Computed values

1. calcium digermanide (CaGe₂) (I4/mmm): r2SCAN density 4.096 g cm⁻³, average nearest-neighbour interatomic distance 2.525 Å, unit-cell edge length a 4.285 Å, c-axis lattice parameter 8.183 Å, mean radius of the first coordination shell around the germanium site 2.323 Å
2. Ga₃Ti (P4/mmm): r2SCAN density 6.407 g cm⁻³, average nearest-neighbour interatomic distance 2.784 Å, unit-cell edge length a 2.788 Å, c-axis lattice parameter 8.572 Å, mean distance between the gallium site and the 12 closest atoms 2.901 Å
3. BeCd₂Se₃ (I4̄m2): PBEsol density 5.423 g cm⁻³, average nearest-neighbour interatomic distance 2.455 Å, unit-cell edge length a 4.012 Å, c-axis lattice parameter 17.91 Å, mean distance between the beryllium site and the 4 closest atoms 2.303 Å
4. Cu₂CaSi₂ (I4/mmm): PBEsol density 4.697 g cm⁻³, average nearest-neighbour interatomic distance 2.510 Å, unit-cell edge length a 4.014 Å, c-axis lattice parameter 9.799 Å, mean distance between the calcium site and the 16 closest atoms 3.121 Å; vs experimental value: a = 4.04, c = 10 Å
5. LiNa₃I₄ (Pm3̄m): PBEsol density 3.872 g cm⁻³, average nearest-neighbour interatomic distance 3.151 Å, unit-cell edge length a 6.302 Å, Na–neighbour distance averaged over the 6 closest atoms 3.151 Å, Li–neighbour distance averaged over the 6 closest atoms 3.151 Å
6. In₂CuCo (Fm3̄m): PBEsol density 9.540 g cm⁻³, average nearest-neighbour interatomic distance 2.710 Å, unit-cell edge length a 6.259 Å, mean distance between the indium site and the 8 closest atoms 2.710 Å
7. AlB2-type niobium diboride: PBEsol density 6.971 g cm⁻³, average nearest-neighbour interatomic distance 2.001 Å, unit-cell edge length a 3.097 Å, c-axis lattice parameter 3.285 Å, mean distance between the niobium site and the 12 closest atoms 2.428 Å; vs experimental value: density 6.98 g/cm³ (hexagonal), a = 3.09, c = 3.3 Å (hexagonal)
8. wurtzite CdS (P63mc): PBEsol density 4.832 g cm⁻³, average nearest-neighbour interatomic distance 2.525 Å, unit-cell edge length a 4.130 Å, c-axis lattice parameter 6.721 Å, mean distance between the sulfur site and the 4 closest atoms 2.526 Å; vs experimental value: density 4.819 g/cm³ (greenockite), a = 4.135, c = 6.749 Å (wurtzite, 298 K)
9. IrRu (P4/mmm): PBEsol density 17.80 g cm⁻³, average nearest-neighbour interatomic distance 2.681 Å, unit-cell edge length a 2.681 Å, c-axis lattice parameter 3.804 Å, mean distance between the ruthenium site and the 12 closest atoms 2.684 Å
10. NbSiC2 (P3m1): PBEsol density 4.950 g cm⁻³, average nearest-neighbour interatomic distance 1.952 Å, unit-cell edge length a 3.195 Å, c-axis lattice parameter 5.503 Å, mean distance between the niobium site and the 4 closest atoms 2.076 Å
11. VNaCs₂Cl₆ (Fm3̄m): r2SCAN density 3.329 g cm⁻³, average nearest-neighbour interatomic distance 2.686 Å, unit-cell edge length a 10.33 Å, mean distance between the vanadium site and the 6 closest atoms 2.397 Å; vs experimental value: a = 10.35 Å (296 K, diffraction)
12. cubic Laves phase Ir₂Sr, biaxially strained by +3% in the (001) plane: PBEsol density 13.68 g cm⁻³, average nearest-neighbour interatomic distance 2.835 Å, minimum first-shell coordination distance d_min of Ir 2.701 Å, first-shell Ir bond distance (max.) 2.782 Å, out-of-plane strain ε_⊥ for the (001) orientation -3.121 %
13. zinc-blende ZnS (F4̄3m), biaxially strained by +1.2% in the (001) plane: PBEsol density 4.187 g cm⁻³, average nearest-neighbour interatomic distance 2.324 Å, minimum first-shell coordination distance d_min of S 2.324 Å, first-shell S bond distance (max.) 2.324 Å; vs experimental value: unstrained ZnS (cubic, F-43m): density 4.088 g/cm³ (single crystal, 298 K)
14. LiISe₃ (P6₃): PBEsol density 3.165 g cm⁻³, average nearest-neighbour interatomic distance 2.619 Å, unit-cell edge length a 7.147 Å, c-axis lattice parameter 8.794 Å, mean distance between the selenium site and the 3 closest atoms 2.538 Å
15. B2 ruthenium monosilicide: PBEsol density 8.703 g cm⁻³, average nearest-neighbour interatomic distance 2.520 Å, unit-cell edge length a 2.910 Å, Si–neighbour distance averaged over the 8 closest atoms 2.520 Å; vs experimental value: density 8.5 g/cm³ (β, B2), a = 2.909 Å (CsCl type)
16. Zr₂CN (R3m): PBEsol density 5.601 g cm⁻³, average nearest-neighbour interatomic distance 2.148 Å, unit-cell edge length a 3.529 Å, mean distance between the zirconium site and the 4 closest atoms 2.157 Å
17. In₂Pt (Fm3̄m): PBEsol density 10.91 g cm⁻³, average nearest-neighbour interatomic distance 2.759 Å, unit-cell edge length a 6.371 Å, mean distance between the platinum site and the 8 closest atoms 2.759 Å; vs experimental value: density 10.94 g/cm³ (damiaoite, given as specific gravity), a = 6.36 Å (CaF2 type)
18. AlInP₂ (P4̄m2): PBEsol density 3.725 g cm⁻³, average nearest-neighbour interatomic distance 2.419 Å, unit-cell edge length a 4.005 Å, c-axis lattice parameter 5.664 Å, mean distance between the indium site and the 4 closest atoms 2.526 Å
19. Ti₂Ni (P3̄m1): PBEsol density 5.935 g cm⁻³, average nearest-neighbour interatomic distance 2.567 Å, unit-cell edge length a 2.838 Å, c-axis lattice parameter 6.194 Å, mean distance between the titanium site and the 3 closest atoms 2.567 Å
20. fluorite-type silicon(IV) oxide: PBEsol density 4.273 g cm⁻³, average nearest-neighbour interatomic distance 1.965 Å, unit-cell edge length a 4.537 Å, minimum pair distance r_min around Si sites 1.965 Å; vs experimental value: SiO2 (phase not stated): density 2.66 g/cm³ (specific gravity)
21. In₂La (P6₃/mmc): PBEsol density 7.536 g cm⁻³, average nearest-neighbour interatomic distance 3.054 Å, unit-cell edge length a 4.994 Å, c-axis lattice parameter 7.519 Å, mean distance between the lanthanum site and the 14 closest atoms 3.489 Å
22. rock-salt ScS (Fm-3m), +0.8% uniaxial strain along [001]: PBEsol density 3.729 g cm⁻³, average nearest-neighbour interatomic distance 2.571 Å, minimum first-shell coordination distance d_min of Sc 2.571 Å, first-shell Sc bond distance (max.) 2.594 Å, average transverse strain -0.094 %; vs experimental value: unstrained ScS (Fm-3m): density 3.66 g/cm³ (x-ray)
23. TaHfC₂ (P4/nmm): PBEsol density 13.81 g cm⁻³, average nearest-neighbour interatomic distance 2.217 Å, unit-cell edge length a 3.196 Å, c-axis lattice parameter 9.028 Å, mean distance between the tantalum site and the 6 closest atoms 2.243 Å; vs experimental value: Ta0.5Hf0.5C (alloy, rock salt, Fm-3m): density 13.6 g/cm³ (X-ray diffraction)
24. Al2SbP (R-3m): PBEsol density 4.449 g cm⁻³, average nearest-neighbour interatomic distance 2.611 Å, unit-cell edge length a 3.668 Å, c-axis lattice parameter 19.87 Å, mean distance between the antimony site and the 6 closest atoms 2.868 Å
25. B2 LuIr (Pm-3m): PBEsol density 16.73 g cm⁻³, average nearest-neighbour interatomic distance 2.871 Å, unit-cell edge length a 3.316 Å, mean distance between the lutetium site and the 8 closest atoms 2.871 Å; vs experimental value: a = 3.33 Å (diffraction)
26. rock-salt ZrN (Fm-3m), -1.5% biaxial strain in the (001) plane: PBEsol density 7.592 g cm⁻³, average nearest-neighbour interatomic distance 2.242 Å, minimum first-shell coordination distance d_min of Zr 2.242 Å, first-shell Zr bond distance (max.) 2.290 Å, out-of-plane strain ε_⊥ for the (001) orientation 0.597 %; vs experimental value: unstrained ZrN (fcc, Fm-3m): density 7.09 g/cm³
27. WHf₂CN₂ (P3m1): PBEsol density 14.31 g cm⁻³, average nearest-neighbour interatomic distance 2.216 Å, unit-cell edge length a 2.997 Å, c-axis lattice parameter 8.663 Å, mean distance between the hafnium site and the 6 closest atoms 2.291 Å
28. Nb2CAs MAX phase (P63/mmc): PBEsol density 8.070 g cm⁻³, average nearest-neighbour interatomic distance 2.323 Å, unit-cell edge length a 3.302 Å, c-axis lattice parameter 11.89 Å, mean distance between the arsenic site and the 6 closest atoms 2.656 Å; vs experimental value: density 8.025 g/cm³ (theoretical density from lattice parameters), a = 3.31, c = 11.9 Å (MAX phase)
29. MgAl (Fd-3m): PBEsol density 2.236 g cm⁻³, average nearest-neighbour interatomic distance 2.914 Å, unit-cell edge length a 6.729 Å, mean distance between the magnesium site and the 8 closest atoms 2.914 Å
30. RuLaSi₃ (I4mm): PBEsol density 6.082 g cm⁻³, average nearest-neighbour interatomic distance 2.504 Å, unit-cell edge length a 4.228 Å, c-axis lattice parameter 9.906 Å, mean distance between the ruthenium site and the 5 closest atoms 2.358 Å; vs experimental value: a = 4.264 Å (single crystal, 300 K, single-crystal X-ray diffraction)
31. AgLi (P4/mmm), m/n superlattice, m = 3, n = 3: PBEsol density 5.699 g cm⁻³, average nearest-neighbour interatomic distance 2.731 Å, unit-cell edge length a 3.381 Å, c-axis lattice parameter 8.777 Å, Li–neighbour distance averaged over the 12 closest atoms 2.955 Å, Ag–neighbour distance averaged over the 12 closest atoms 2.890 Å; vs experimental value: AgLi (CsCl type, Pm-3m): density 5.99 g/cm³
32. HgKAs (P6₃/mmc): PBEsol density 5.898 g cm⁻³, average nearest-neighbour interatomic distance 2.948 Å, unit-cell edge length a 4.531 Å, c-axis lattice parameter 9.966 Å, mean distance between the mercury site and the 3 closest atoms 2.616 Å; vs experimental value: a = 4.506, c = 9.976 Å (diffraction)